CoMn4S8 (C2/m, #12) by GGA-PBEsol -> density 4.98 g/cm³, states at Fermi level 0.31 per eV per atom
CsRaBi (P4/nmm, #129) by r2SCAN+rVV10 -> volume 56.4 Å³ per atom
Mn2Co2RhSb (P-3m1), transition: Curie by r2SCAN linear response -> Curie-Weiss temperature by linear response 1044 K, magnon bandwidth by linear response 611 meV, spin-wave stiffness by linear response 496 meV Å²
Li2SrPb (Fm-3m, #225) by r²SCAN -> formation energy -0.51 eV per atom
Ag2Sr(CO3)2 (R-3m, #166) by r²SCAN -> magnetic moment 0.00 μB per atom
RbCrF4 (P4/mbm, #127) by r2SCAN+U -> magnetic moment 0.00 μB per atom
Pr2Zn17 (R-3m, #166) by GGA-PBE -> density 7.33 g/cm³, energy above competing phases -6 meV/atom, states at Fermi level 0.23 per eV per atom
CuAl2PN4 (I-42m, #121) by r²SCAN -> density 4.26 g/cm³, cohesive energy 5.21 eV/atom
V4O7F (Cm) by r2SCAN+U -> magnetic moment 0.42 μB per atom
V3Mo2GaC4 (P63/mmc) by r²SCAN -> shear modulus 172 GPa, Young's modulus 423 GPa
Lu5AgSe8 (C2/m) by r2SCAN+rVV10 -> magnetic moment 0.00 μB per atom
Li3BiS4 (I-42m, #121) by r2SCANh -> calculated band gap 2.00 eV
Ba2CuMoO6 (I4/mmm, #139) by HSE -> largest atomic moment 0.78 μB, magnetisation 0.00 T, lead of parallel spins over the best other order -2 meV per magnetic atom
Re4Os5Pd (Amm2, #38) by r²SCAN -> formation energy -0.05 eV per atom
Be2PdS3 (P-4m2) by r²SCAN -> magnetic moment 0.00 μB per atom
NaLaW2O8 (I4/m, #87) by r²SCAN -> density 6.58 g/cm³, energy above competing phases 64 meV/atom, cohesive energy 6.32 eV/atom
LiMnPO4 (Pnma) by HSE -> calculated band gap 5.36 eV
Cs2Se (P4_2/mnm, #136) by rev-vdW-DF2 -> density 3.22 g/cm³, energy above competing phases 150 meV/atom; vs expt.: Cs2Se (phase not stated): density = 4.39 g/cm³ (pycnometric)
NiInCl3 (I4/mcm) by r2SCAN+U+rVV10 -> volume 22.1 Å³ per atom
LiNi2TeO6 (R3, #146) by r²SCAN -> volume 10.0 Å³ per atom
dolomite-type CaSn(BO3)2 by DD-r2SCANH with spin-orbit coupling -> calculated band gap 7.78 eV
Cs2AuP (Cmcm, #63) by r2SCAN+rVV10 -> density 6.08 g/cm³, energy above competing phases -47 meV/atom, cohesive energy 2.82 eV/atom
BiCdO2Cl (I4mm, #107) by r2SCAN+rVV10 -> formation energy -1.36 eV per atom
NaGaO2 (Pna2_1, #33) by r²SCAN -> volume 13.1 Å³ per atom; vs expt.: volume = 13.12 Å³/atom (diffraction)